Simulation summary

According to PBE, alpha-scandium (under 4 GPa) has a volume of 23 Å³/atom. Experiment gives Sc (P63/mmc) at ambient pressure a volume of 24.81 Å³/atom (diffraction).

At the PBEsol level, B3N2P (space group I-4m2) (biaxial ε∥ = -2%, (100) plane) shows a volume of 7 Å³/atom.

At the RPBE level, 3C-silicon carbide (space group F-43m) shows a volume of 11 Å³/atom. In experiments on SiC (F-43m), the volume is 10.35 Å³/atom (diffraction).

According to PBE+D3(BJ), rock-salt barium telluride (biaxial ε∥ = -1%, (110) plane) has a volume of 42 Å³/atom. In the lab, unstrained BaTe (Fm-3m) shows a volume of 42.62 Å³/atom (diffraction).

According to LAK, half-Heusler GaLiSi has a volume of 17 Å³/atom. In the lab, GaLiSi (F-43m) shows a volume of 18.83 Å³/atom (diffraction).

According to PBEsol, iridium (Ir) has a volume of 14 Å³/atom. Experiment gives Ir (Fm-3m) a volume of 14.15 Å³/atom (diffraction).

At the PBEsol level, bcc vanadium shows a volume of 13 Å³/atom. Experiment gives it a volume of 13.94 Å³/atom (diffraction).

According to r²SCAN, Cu2SrSb2 (space group P-3m1) has a volume of 25 Å³/atom.

According to PBEsol, AlBP2 (space group P3m1) (-0.5% biaxial strain in the (11-20) plane) has a volume of 16 Å³/atom.

At the LDA level, zinc-blende ZnS (space group F-43m) (-1.5% biaxial strain in the (001) plane) shows a volume of 18 Å³/atom. Measurements on unstrained ZnS (F-43m) find a volume of 19.84 Å³/atom (diffraction).

At the GFN1-xTB (tight binding) level, InAl3As4 (space group P-43m) shows a volume of 23 Å³/atom.

According to PET-OMAD-S (machine-learned potential), rock-salt CaTe (space group Fm-3m) has a volume of 31 Å³/atom. As measured, it has a volume of 31.93 Å³/atom (diffraction).